Calculated properties

GeSiN₂O (Cc) by DFT-PBEsol => ΔH_f -1.2 eV per atom
FeSi (P63/mmc) by DFT-PBE => ΔH_f 0.3 eV per atom [measured: FeSi (P213): formation enthalpy = -78.8 kJ/mol (298.15 K)]
Ca₃GeS (Pm3̄m) by DFT (r2SCAN) (remark: doubtful: it includes the strain energy of another functional's geometry) => ΔH_f -1.1 eV per atom
CsTaTe3 (P63/mmc) by SevenNet-0 (machine-learned potential) => ΔH_f -0.7 eV per atom
tetragonal Mo₂N by DFT (LDA) => ΔH_f -0.6 eV per atom [measured: formation enthalpy = -69.61 kJ/mol (powder, 298 K, combustion calorimetry)]
CoGe (F-43m) by DFT-PBEsol => ΔH_f 0.5 eV per atom
Ge2SnC3 (P3m1) by MACE-MPA-0 (machine-learned potential) (remark: doubtful: it includes the strain energy of another functional's geometry) => ΔH_f 0.9 eV per atom
BaSb₂ (Pa3̄) by PBE+D3(BJ) => ΔH_f -0.2 eV per atom
NiPdGeSi (Pm) by optB86b-vdW (remark: doubtful: it includes the strain energy of another functional's geometry) => ΔH_f -0.4 eV per atom
ordered AgInI₀.₅Cl₀.₅Br (P4mm) by PET-OMat-S (machine-learned potential) => ΔH_f -0.6 eV per atom
ordered PtGe₀.₅Si₀.₅ (P2₁) by MACE-MPA-0 (machine-learned potential) (remark: doubtful) => ΔH_f -0.4 eV per atom
FeNbP (Pnma) by DFT-PBE => ΔH_f -0.9 eV per atom